crystal; symmetry; case; functional; remark; result; measured
Nb₄CNS₂; P3̄m1; (112̄0) surface plane, 5.0 Å thick film; PBE; -; density of states N(E) averaged over approximately EF ± 0.2 eV 0.543 states/eV per atom; -
Al₂GaP₂As; P3m1; (112̄0) surface plane, 3.9 Å thick film; MACE-MPA-0+D3(BJ) (machine-learned potential); -; γ_surf 0.9 J/m²; -
monoclinic ZrO2; P21/c; (100) surface, 15.2 Å film; PBE0@PBE; -; conduction band minimum below the vacuum level 2.7 eV; ZrO2 (phase not stated): electron affinity 2.07 eV
defect chalcopyrite CdGa₂Te₄; -; -; PBEsol0; -; calculated band-gap energy 2.3 eV; -
GeSe; -; nanosheet; PBE; -; "lattice parameter along the a axis 3.974 Å; unit cell dimension b 4.261 Å; mean nearest-neighbour (NN) spacing 2.530 Å; geometric thickness (center to center of the outermost atoms) 2.600 Å; mean nearest-neighbour (NN) distance of selenium for a coordination number of 3 2.621 Å"; -
HfZr3Se8; P-3m1; sheet, 3 layers; PBE0@PBE; -; calculated band-gap energy 1.7 eV; -
awaruite (Ni₃Fe); -; (111) surface plane, 4.0 Å thick film; SevenNet-l3i5 (machine-learned potential); -; γ_surf 1.7 J/m²; -
rutile CrO₂; P4₂/mnm; Oᵢ⁰ center, in the oxygen-rich limit, using a cell of 24 atoms; PBEsol; -; defect formation enthalpy ΔHf 2.8 eV; -
Si₂GeO₆; C222; -; SevenNet-l3i5 (machine-learned potential); -; volume per atom 15 Å3/atom; -
HfWO₄; Cmmm; (100) surface plane, 13.5 Å thick film; LDA; -; calculated band-gap energy 0.0 eV; -
ZrSn₂S₆; -; nanosheet; PBEsol; -; "calculated widest DOS gap near the Fermi level EF 0.902 eV; calculated highest occupied to lowest unoccupied eigenvalue gap 0.902 eV"; -
PtPdGe₂; Pmn2₁; (100) surface plane, 5.5 Å thick film; PBEsol; -; γ_surf 1.4 J/m²; -
CoNiAl₂; I4/mmm; (100) surface plane, 4.1 Å thick film; PBE; -; "mean nearest-neighbour (NN) spacing 2.470 Å; height difference between the highest and lowest nuclei in the film 2.185 Å; min. internuclear distance 2.448 Å"; -
WMoSe4; Pmmn; sheet, 1 layer; HSE06@PBE; -; calculated band-gap energy 2.0 eV; Mo0.5W0.5Se2 (monolayer, P63/mmc): optical gap 1.65 eV (monolayer, 12 K, photoluminescence)
FeCoNi₂B₄; Pm; Al_{Fe} center, substituted fraction x = 1/4; r2SCAN; -; substitution energy 1.0 eV; -
ZrTi2Se6; -; sheet; PBE; doubtful; density of states N(E) averaged over approximately EF ± 0.4 eV 0.227 states/eV per atom; -